Simulation summary

| Formula | Space group | Functional | Remark | Result | experimental value |
|---|---|---|---|---|---|
| WSO₆ | P4mm, No. 99 | LDA+U | doubtful: it relaxed to a cell whose proportions differ from the given one's by over 8% | directionally averaged hole effective mass (harmonic mean) 1.468 mₑ | - |
| Zr₃TiSe₈ | Amm2, No. 38 | SevenNet-0 (machine-learned potential) | - | volume per atom 30.5 Å^3/atom | - |
| HfTeSe | P3m1, No. 156 | DFT-LDA | - | volume per atom 25.6 Å^3/atom | - |
| aluminium antimonide (AlSb) | Pa3̄, No. 205 | DFT (PBEsol) | - | hardness (Vickers, empirical estimate) 4.556 GPa; longitudinal sound speed in the polycrystalline material 4.498 km s⁻¹; isotropic aggregate VS 2.547 km s⁻¹; θD from the mean sound velocity 282.7 K | AlSb (F-43m): Knoop hardness 4 GPa, longitudinal speed of sound 4.91 km/s, transverse speed of sound 2.84 km/s, Debye temperature 292 K |